Computed values

[r²SCAN+rVV10] CsBO2 (R-3c): volume = 18 Å³ per atom [experiment: volume 18.71 Å³/atom (diffraction)]
[r2SCAN] NdRu₂B₂ (Fddd, no. 70): volume = 15 Å³ per atom
[PBEsol] MgIr₂Si₂ (I4/mmm, no. 139): energy of formation = -0.7 eV per atom
[r2SCAN] Rh2SiP (P21/m): net moment = 0.0 μB per atom
[HSE06] Sr₂CaF₆ (Immm, no. 71): calculated band gap = 9.1 eV
[r²SCAN+rVV10, from the optical spectrum] Cd₂NbS₂ (R3m, no. 160): plasma energy of the free electrons = 5.02 eV
[r2SCAN] AgO (P21/c): mean mass of the heavier carrier = 1.36 mₑ
[HSE06] Sr₂SnB₆S₁₂ (Cc, no. 9): calculated band gap = 2.7 eV
[r2SCAN] Li₂TiO₃ (Imm2, no. 44): volume = 9 Å³ per atom [experiment: Li2TiO3 (C2/c): volume 8.86 Å³/atom (diffraction)]
[r²SCAN+rVV10] Hf₃N₂Cl₂ (R3m, no. 160): energy of formation = -1.8 eV per atom
[anisotropic Eliashberg theory in PBEsol] L12 Pd₃Au: superconducting temperature by anisotropic Eliashberg theory = 0.0 K
[r2SCAN] IrPd₆Pt₉P₂ (Cm, no. 8): mean ε2 of the transitions between bands from 800 to 2500 nm = 75.6, mean absorption of a small sphere in water from 700 to 1350 nm = 3.0 μm² per μm³, mean absorption of a small sphere in water from 400 to 700 nm = 14.4 μm² per μm³
[r²SCAN+rVV10] Mn5Se4S (R-3m): density-of-states mass of the electrons = 3.21 mₑ, electron mass in the lightest direction = 1.22 mₑ, electron mass in the heaviest direction = 3.48 mₑ, electrons' distance to the next band at their edge = 0.05 eV, density-of-states mass of the holes = 0.83 mₑ, hole mass in the lightest direction = 0.32 mₑ
[r2SCAN] RuAsTe (P2₁/c, no. 14) (remark: without LO-TO splitting): top optical phonon = 264 cm⁻¹
[HSE06] Tl₄Sn₂SiO₃(PO₄)₂ (P2₁, no. 4): calculated least direct gap = 3.21 eV
[r2SCAN] NaCuH₃ (Pm3̄m, no. 221): bulk modulus = 74 GPa, shear modulus = 50 GPa, Young's modulus = 123 GPa